Computed values

CsTi2OTe2 in P4/mmm, No. 123 / PBEsol+Gutzwiller / mass enhancement by the Gutzwiller approximation 1.17 / electronic heat capacity coefficient γ by the Gutzwiller approximation, per formula unit 5.1 mJ/(mol K²) / root-mean-square local moment along one axis by the Gutzwiller approximation, on the most magnetic site 1.47 μB
YMgTl in P-62m, No. 189 / r²SCAN / shear modulus 45 GPa / Young's modulus 108 GPa
ZrV2Sn in Fm-3m, No. 225, double counting: following, kelvin: 600 / PBEsol+DMFT at 600 K / magnetic ions' share of the states at the poorer edge of the gap by DMFT, taken as 0 if there is no gap or a wide band sets it 0.0 %
Sb2O2(SO4) in C2 / PBE / theoretical band gap 3.92 eV
K2VO(O2)2F in Pnma, No. 62 / r²SCAN / density 2.69 g/cm³ / energy above competing phases 138 meV/atom / cohesive energy 4.32 eV/atom
Na2FeO3 in P-3m1 / r²SCAN+U / density 3.69 g/cm³ / states at Fermi level 0.286 per eV per atom
ScNbRu2 in Fm-3m, No. 225 / PBE / density 8.76 g/cm³ / energy above competing phases -171 meV/atom / cohesive energy 6.68 eV/atom / states at Fermi level 0.14 per eV per atom
cuprite Cu2O / r²SCAN+rVV10 / density 6.28 g/cm³ / energy above competing phases 49 meV/atom / cohesive energy 4.19 eV/atom; vs experiment: density = 6.1 g/cm³ (Cu2O type, 293 K, X-ray density), cohesive energy = 1094.4 kJ/mol (298.15 K, atomisation enthalpy at 298 K)
RhZnSi in Pnma, No. 62, spin polarisation off / r²SCAN / bulk modulus 155 GPa
BaNi2PtO6 in P312, No. 149, element: Ni / PBEsol+U+V / mean U by linear response 8.87 eV / mean V to the ligands by linear response 1.02 eV / d share of the valence-band top by PBEsol+U+V 19 %
AgCuS in Pnma, No. 62 / r²SCAN / volume 17.8 Å³/atom; vs experiment: AgCuS (Pmc21): volume = 17.58 Å³/atom (13 K, diffraction)
MnV3O5 in P-1, No. 2 / r²SCAN+U / energy of formation -2.32 eV/atom